W2Mo (P4/mmm)
functional: GGA-PBEsol
volume: 15.6 Å³/atom

boron nitride (BN) (P-6m2), +1.5% uniaxial strain along [0001]
functional: vdW-DF-cx
volume: 8.7 Å³/atom
measured: unstrained BN (F-43m): volume = 5.91 Å³/atom (diffraction)

Ga3BP4 (R3m), +1% uniaxial strain along [0001]
functional: BEEF-vdW
volume: 18.8 Å³/atom

NbV5Ir2 (P-4m2)
functional: HSE
volume: 13.9 Å³/atom

ZnAgVO4 (I-4)
functional: r²SCAN
volume: 15.1 Å³/atom

fcc gold, -1.5% uniaxial strain along [001]
functional: PET-MAD-S 1.6 (machine-learned potential)
volume: 17.8 Å³/atom
measured: unstrained Au (Fm-3m): volume = 16.96 Å³/atom (diffraction)

indium (In) (I4/mmm), +3% biaxial strain in the (100) plane
functional: r²SCAN+SOC
volume: 27.2 Å³/atom
measured: unstrained In (I4/mmm): volume = 26.02 Å³/atom (diffraction)

Hf2TiC2 (R-3m)
functional: r²SCAN-L
volume: 13.9 Å³/atom

Ca2MgN2 (C2/m), -1% biaxial strain in the (001) plane
functional: r²SCAN
volume: 17.1 Å³/atom

Pd4AuGaP (P4/mmm)
functional: r²SCAN
volume: 15.2 Å³/atom

BaLa3Pd (Pm-3m)
functional: PET-OMAD-S (machine-learned potential)
volume: 38.9 Å³/atom

niobium (Nb) (Fddd), +0.75% biaxial strain in the (010) plane
functional: GFN1-xTB (tight binding)
remark: doubtful: it relaxed to a cell whose proportions differ from the given one's by over 8%
volume: 19.6 Å³/atom
measured: unstrained Nb (Im-3m): volume = 18.56 Å³/atom (diffraction)

GeNb3C3Sn (Amm2)
functional: HSE
volume: 16.7 Å³/atom

SrThCl6 (R-3)
functional: HSE
volume: 34.6 Å³/atom

GePb2Te3 (P-3m1)
functional: LDA
volume: 29.8 Å³/atom

Be3HgS3Se (P3m1)
functional: GGA-PBEsol
volume: 17.4 Å³/atom

ZnSiN2 (R3m)
functional: GGA-PBEsol
volume: 10.4 Å³/atom

Sc2NbGaC (P4/mmm)
functional: r²SCAN
volume: 16.8 Å³/atom

Ga2PBi (I-42d)
functional: MACE-MPA-0 (machine-learned potential)
volume: 26.1 Å³/atom

Si7C (P-4m2), -2.4% biaxial strain in the (110) plane
functional: PET-OMAD-S (machine-learned potential)
volume: 16.8 Å³/atom

Nb4Co3Ir (I4/mmm), -1.5% uniaxial strain along [110]
functional: r²SCAN
volume: 14.4 Å³/atom

Cd5ZnSe3STe2 (Cm)
functional: PET-MAD-S 1.6+D3(BJ) (machine-learned potential)
volume: 28.7 Å³/atom

La2SbO2 (I4/mmm)
functional: GGA-PBEsol
volume: 22.2 Å³/atom

Au2Cu (P-1)
functional: GGA-PBEsol
volume: 15.1 Å³/atom